First-principles data

Crystal  Symmetry  System  lab value  Functional  Remark  Result
monoclinic AgAuTeSe3  P21/m, No. 11  -  -  DFT-HSE06  -  calculated bandgap 0.00 eV
monoclinic Sr8Hf7GeN16  C2/m, No. 12  no spin  -  r²SCANh  -  volume 14.1 Å³ per atom
triclinic Ag16TiGe7O24  P1, No. 1  -  -  DFT-HSE06  -  mass per unit volume 6.25 g/cm3; decomposition energy (negative if stable) 16 meV atom⁻¹
orthorhombic Y2CoSn6 intermetallic  Cmmm, No. 65  compare: mixture  -  LDA against the same mixture relaxed again  -  LDA decomposition energy (compound minus competing-phase mixture) -37 meV atom⁻¹
tetragonal holmium palladium silicide HoPd5Si  P4/mmm, No. 123  (111)-oriented surface  -  DFT-r2SCAN  -  specific surface energy 1.75 J/m^2
triclinic barium iron zirconium oxide Ba24FeZr5O36  P1, No. 1  -  -  DFT-r2SCAN  -  B_0 79 GPa
La2MgRu2  C2/c  (11-1) surface  -  the study of adsorption in HSE06 (starting from r²SCAN's structures)  -  hybrid-DFT (HSE06) adsorption energy for *H -1.133 eV
monoclinic BaSr7Rh8Te8O48  C2, No. 5  -  -  DFT-r2SCAN  -  mass per unit volume 5.44 g/cm3; decomposition energy (negative if stable) 11 meV atom⁻¹; atomization energy per atom 4.57 eV per atom
PbSb2O6-type SrSb2O6  -  -  band gap 5.0 eV (powder, optical)  G0W0 with the Bethe-Salpeter equation (from r²SCAN)  estimated for the indirect exciton, with the direct one at 5.46 eV  calculated optical bandgap at the G0W0/BSE level 5.20 eV
orthorhombic AgPtAsS2  Cmc21, No. 36  -  -  DFT-HSE06  -  calculated direct band gap 1.14 eV
hexagonal sodium tin nitride NaSnN  P63mc, No. 186  -  -  the study of doping limits (r²SCAN, against HSE06's band edges)  -  CBM energy minus n-type Fermi-level pinning energy -0.60 eV; p-type pinning energy relative to the VBM 0.07 eV
monoclinic strontium magnesium titanium oxide Sr7MgTi12O32  Cm, No. 8  -  -  DFT-HSE06  -  calculated bandgap 4.15 eV